stannite Cu2ZnSnS4, temperature: 300
functional: DFT-r2SCAN
lattice thermal conductivity in its best direction at 300 K by the Boltzmann equation in r2SCAN: 9.97 W/(m K)
mean lattice thermal conductivity with one isotope of each element at 300 K by the Boltzmann equation in r2SCAN: 9.88 W/(m K)
share of the heat-carrying phonons' scattering that is by four-phonon collisions at 300 K by the Boltzmann equation in r2SCAN: 19.2 %
free path beyond which half of the heat is carried at 300 K by the Boltzmann equation in r2SCAN: 183.0 nm
lattice thermal conductivity along a at 300 K by the Boltzmann equation in r2SCAN: 9.97 W/(m K)
lattice thermal conductivity along b at 300 K by the Boltzmann equation in r2SCAN: 9.97 W/(m K)
experimental value: thermal conductivity = 3 W/(m K) (300 K, measured total conductivity of a poor electrical conductor)

SnGeO4 (Cmmm)
functional: DFT-r2SCAN
lattice thermal conductivity in its best direction at 300 K by the Boltzmann equation in r2SCAN: 38.52 W/(m K)

PbCd6O8 (#225)
functional: DFT-r2SCAN
lattice thermal conductivity in its best direction at 300 K by the Boltzmann equation in r2SCAN: 3.76 W/(m K)

CaAl4O7 (C2/c)
functional: DFT-r2SCAN
lattice thermal conductivity in its best direction at 300 K by the Boltzmann equation in r2SCAN: 12.25 W/(m K)

MgZn3Se4 (P-43m)
functional: DFT-r2SCAN
lattice thermal conductivity in its best direction at 300 K by the Boltzmann equation in r2SCAN: 13.24 W/(m K)

Mg2Cd2Te3Se (#8), temperature: 300
functional: r²SCAN+rVV10
lattice thermal conductivity in its best direction at 300 K by the Boltzmann equation in r2SCAN: 4.52 W/(m K)
mean lattice thermal conductivity with one isotope of each element at 300 K by the Boltzmann equation in r2SCAN: 4.04 W/(m K)
share of the heat-carrying phonons' scattering that is by four-phonon collisions at 300 K by the Boltzmann equation in r2SCAN: 20.0 %
free path beyond which half of the heat is carried at 300 K by the Boltzmann equation in r2SCAN: 108.6 nm
lattice thermal conductivity along a at 300 K by the Boltzmann equation in r2SCAN: 3.39 W/(m K)
lattice thermal conductivity along b at 300 K by the Boltzmann equation in r2SCAN: 4.52 W/(m K)

alpha-quartz BeF2 (#152)
functional: DFT-r2SCAN
lattice thermal conductivity in its best direction at 300 K by the Boltzmann equation in r2SCAN: 3.57 W/(m K)
rise in the lattice thermal conductivity in r2SCAN at 300 K with one isotope of each element: 0 %

sulvanite-type Cu3TaSe4
functional: r²SCAN+rVV10
lattice thermal conductivity in its best direction at 300 K by the Boltzmann equation in r2SCAN: 6.29 W/(m K)

SrIn2O4 (#62)
functional: DFT-r2SCAN
lattice thermal conductivity in its best direction at 300 K by the Boltzmann equation in r2SCAN: 10.55 W/(m K)

BaMg2P2 (P-3m1)
functional: r²SCAN+rVV10
lattice thermal conductivity in its best direction at 300 K by the Boltzmann equation in r2SCAN: 7.45 W/(m K)

Be2SnSiSb4 (#82)
functional: DFT-r2SCAN
lattice thermal conductivity in its best direction at 300 K by the Boltzmann equation in r2SCAN: 27.14 W/(m K)

Y2Te3 (#70)
functional: DFT-r2SCAN
lattice thermal conductivity in its best direction at 300 K by the Boltzmann equation in r2SCAN: 2.78 W/(m K)